According to DFT-PBE, the lithium silver chloride LiAgCl<sub>2</sub> (Pmn2<sub>1</sub>) has an electron effective mass of 0.44 m_e.
At the PET-OMat-S (machine-learned potential) level, the Al-La compound AlLa (Pm-3m) (remark: without LO-TO splitting) shows a highest zone-center phonon of 184 cm-1.
At the PW91 level, Pb2TeS (P-4m2) (remark: doubtful: the gap is so narrow that the bands may be inverted) shows an electron effective mass of 0.40 m_e.
At the rev-vdW-DF2 level, AlGeNTi (P-6m2) (under biaxial strain of -1% in the (0001) plane) (remark: doubtful: the k-mesh, or the interpolation on it, may be too coarse) shows a density of states within about 0.2 eV of the Fermi level of 0.344 states/eV per atom.
According to PET-MAD-S 1.6 (machine-learned potential), the tin mercury sulfide SnHg<sub>2</sub>S<sub>3</sub> (Immm) has a volume of 22.0 Å³/atom.
At the revPBE level, BiPbO2 (P63/mmc) shows a calculated band gap of 0.00 eV.
According to DFT-PBE, Sc2InGaO6 (R3) has a bulk modulus of 170 GPa.
According to PBE0@PBE, Sr2ZrGeO6 (Fm-3m) has a calculated band gap of 6.71 eV.
At the DFT-PBE level, the hafnium zirconium tungsten phosphide HfZrW<sub>2</sub>P<sub>4</sub> (Pmm2) (under biaxial strain of -1.5% in the (010) plane) shows a volume of 16.0 Å³/atom.
According to PBE+D3(BJ), WReSeTe3 (P3m1) has a volume of 22.7 Å³/atom.
At the DFT-PBEsol level, the tungsten titanium oxide WTi<sub>3</sub>O<sub>8</sub> (C222) (under biaxial strain of +1.5% in the (010) plane) shows a largest spin moment on one atom of 0.259 μB, an energy relative to the unstrained cell of 4.260 meV/atom and a mean in-plane stress, positive in tension of 4.136 GPa.
At the r2SCAN+rVV10 level, α-MgCl2 (R-3m) (at 4 GPa) shows a volume of 19.6 Å³/atom. In the lab, MgCl2 (R-3m) at ambient pressure shows a volume of 21.88 Å³/atom (diffraction).
At the r2SCAN+D3(BJ) level, In<sub>6</sub>SSe<sub>5</sub> (Cm) shows a hole mass (harmonic mean over directions) of 0.239 m_e.
At the WC level, spinel Fe<sub>2</sub>O<sub>4</sub>Zn (ferromagnetic) (remark: doubtful) shows a magnetic moment of 1.06 μB/atom.
At the CHGNet 0.3.0 (machine-learned potential) level, Cs<sub>4</sub>Ge<sub>3</sub>S<sub>3</sub> (Fmm2) (P = 1.5 GPa) shows a volume of 32.9 Å³/atom.
According to DFT-PBEsol, ordered NbAs<sub>0.5</sub>P<sub>0.5</sub> (Cm) has a volume of 16.3 Å³/atom.
According to DFT-PBEsol, the scandium aluminum carbide ScAl<sub>3</sub>C<sub>3</sub> (P6<sub>3</sub>/mmc) (remark: without LO-TO splitting) has a highest zone-center phonon of 786 cm-1.
According to vdW-DF2, Al<sub>3</sub>AsP<sub>2</sub> (I-4m2) has a formation energy of -0.83 eV/atom.
According to PET-MAD-S 1.6 (machine-learned potential), the sodium niobium selenide NaNbSe<sub>2</sub> (P6<sub>3</sub>/mmc) has a volume of 20.5 Å³/atom. Measurements on NaNbSe2 (P63/mmc) find a volume of 20.10 Å³/atom (diffraction).
At the DFT-PBEsol level, CoCuAl2 (P4/mmm) shows a magnetic moment of 0.10 μB/atom.
According to HSE06@PBE, the cadmium chloride CdCl<sub>2</sub> (Pnnm) has a calculated smallest direct gap of 4.169 eV. Measurements on CdCl2 (R-3m) find a band gap of 6.4 eV (single crystal, near-normal-incidence reflectance).
At the PBE+D3(BJ) level, the magnesium cadmium tin oxide MgCdSn<sub>2</sub>O<sub>4</sub> (Pm) (P = 4 GPa) shows a volume of 15.4 Å³/atom.
According to DFT (LDA), antiperovskite BPbSc<sub>3</sub> has a density of states within about 0.2 eV of the Fermi level of 0.280 states/eV per atom.
According to DFT-PBEsol, Co<sub>7</sub>Ge<sub>7</sub>PtSi (Cm) (under biaxial strain of -3% in the (010) plane) has a volume of 12.9 Å³/atom.
According to DFT-r2SCAN, CuTaS3 (Pnma) (+1.5% biaxial strain in the (001) plane, other dimensions held) has an energy relative to the unstrained cell of 3.665 meV/atom and a mean in-plane stress, positive in tension of 2.025 GPa.
According to DFT-PBEsol, the silver bismuth fluoride AgBiF<sub>4</sub> (Cmmm) has a density of 6.067 g/cm³, a mean distance to the nearest neighbour of 2.281 Å, a lattice constant a of 7.446 Å, a lattice constant b of 7.765 Å, a lattice constant c of 3.719 Å and a mean distance from the Bi site to its 6 nearest neighbours of 2.287 Å.
According to PBE+D3(BJ), Re<sub>3</sub>SSe<sub>4</sub>Te (Cm) has a formation energy of -0.16 eV/atom.
According to DFT-PBE, CN<sub>4</sub>Si<sub>2</sub> (Aea2) (under biaxial strain of +3.6% in the (001) plane, other dimensions fixed) has an electron effective mass of 0.90 m_e.
According to r2SCAN+rVV10, the zinc cadmium lead oxide ZnCdPbO<sub>3</sub> (P4mm) (P = 3 GPa) has a lattice constant a of 4.012 Å, a lattice constant c of 10.95 Å, a density of 8.161 g/cm³, a mean distance to the nearest neighbour of 2.146 Å, a shortest distance from O to its first shell of neighbours of 2.038 Å and a longest distance from O to its first shell of neighbours of 2.342 Å.
According to DFT-r2SCAN, NiCuAl2 (P4/mmm) (+3% uniaxial strain along [001], other dimensions held) has a density of states within about 0.2 eV of the Fermi level of 0.218 states/eV per atom, a mean Fermi velocity of 9.433 10⁵ m/s, an energy relative to the unstrained cell of 5.986 meV/atom and a uniaxial stress, positive in tension of 5.109 GPa.
According to DFT-PBE, a sheet of Fe2BiCl (remark: doubtful) has a work function of 4.26 eV.
At the DFT (LDA) level, the lead tin titanium oxide Pb<sub>3</sub>SnTi<sub>2</sub>O<sub>9</sub> (Cm) (-0.5% axial strain in the [010] direction) (remark: doubtful: the cell may not be fully relaxed) shows a mean transverse strain of 0.140 %.